Calculated properties

Compound & Symmetry & System & Functional & Remark & Result & expt. \\
\hline
A-La$_{2}$O$_{3}$ & - & - & DFT-r2SCAN & - & density-of-states mass of the electrons 2.90 mₑ; electron mass in the lightest direction 1.22 mₑ; electron mass in the heaviest direction 2.11 mₑ; electrons' distance to the next band at their edge 1.03 eV; density-of-states mass of the holes 9.79 mₑ; hole mass in the lightest direction 1.28 mₑ & - \\
ULi₂Cl₆ & P-31m, trigonal & - & DFT-r2SCAN & the magnetic order is undecided & largest atomic moment 1.87 μB; magnetisation 0.11 T; lead of parallel spins over the best other order 0.0 meV per magnetic atom & - \\
MgHgPO$_{4}$ & C2/c, no. 15 & - & DFT-HSE06 & - & calculated least direct gap 4.17 eV & - \\
β-B2O3 & Cmc21 & gap: HSE06, wavelength: 589, thickness: 500 & DFT-r2SCAN & - & calculated Kane energy of the transition across the least direct gap 3.02 eV & - \\
CsTlGe$_{2}$I$_{6}$ & R3, no. 146 & - & the learned potential PET-MAD, at its own relaxed structure and not DFT's & - & volume, as a learned potential alone relaxes it 43.74 Å³ per atom; formation energy, as a learned potential alone relaxes it -0.697 eV per atom; energy above rivals, as a learned potential alone relaxes it 22 meV per atom & - \\
Y$_{5}$In$_{3}$ & P6$_{3}$/mcm, no. 193 & - & DFT-r2SCAN & - & root-mean-square Fermi velocity 1.54 10⁵ m/s & - \\
Sc$_{3}$Zr$_{2}$S$_{4}$ & P$\bar{3}$m1, no. 164 & - & linear response in PBEsol & - & electron-phonon coupling λ 0.59 & - \\
SrSiF$_{6}$ & R$\bar{3}$m, no. 166 & - & DFT-HSE06 & - & calculated band gap 10.20 eV & - \\
SrBr$_{2}$O$_{4}$ & Fddd, no. 70 & - & DFT-HSE06 & - & calculated least direct gap 3.37 eV & - \\
Ca$_{2}$AgAuSb$_{2}$ & Pmc2$_{1}$, no. 26 & - & DFT-r2SCAN & - & formation energy -0.86 eV per atom & - \\
BaZn$_{2}$Si$_{2}$ & I4/mmm, no. 139 & - & DFT-r2SCAN & - & phonon-limited resistivity at 300 K 23.4 μΩ cm & - \\
PrIr2Be2 & Fddd & - & DFT-r2SCAN & 4f moments left out & magnetic moment 0.00 μB per atom & - \\
LaSeBr & Pca2$_{1}$, no. 29 & - & r2SCAN+rVV10 & - & lattice thermal conductivity in its worst direction at 300 K by the Boltzmann equation in r2SCAN 0.89 W/(m K); share of the lattice thermal conductivity that is tunnelling between modes in r2SCAN with dispersion forces at 300 K 12 %; mean width of the phonons, as a share of their frequency, in r2SCAN with dispersion forces at 300 K 2.5 %; ratio of the best direction's lattice thermal conductivity to the worst's at 300 K by the Boltzmann equation in r2SCAN 1.76; free path beyond which half of the heat is carried at 300 K by the Boltzmann equation in r2SCAN 9.7 nm; mean lattice thermal conductivity with one isotope of each element at 300 K by the Boltzmann equation in r2SCAN 1.28 W/(m K) & - \\
Nb$_{2}$Al & P$\bar{3}$m1, no. 164 & - & r2SCANh & - & calculated band gap 0.00 eV & Nb2Al (P42/mnm): band gap 0 eV (a metal, no gap) \\
alpha-GeTe & - & treated as non-magnetic & r2SCAN+rVV10 & - & volume 27.2 Å³ per atom & GeTe (Fm-3m): volume 27.16 Å³/atom (diffraction) \\
K$_{2}$SiF$_{6}$ & P$\bar{3}$m1, no. 164 & - & r2SCAN, of the electrons alone, at long wavelengths & - & refractive index 1.397; birefringence 0.011 & K2SiF6 (I1_1 type, Fm-3m): refractive index 1.3391 (at 589 nm) \\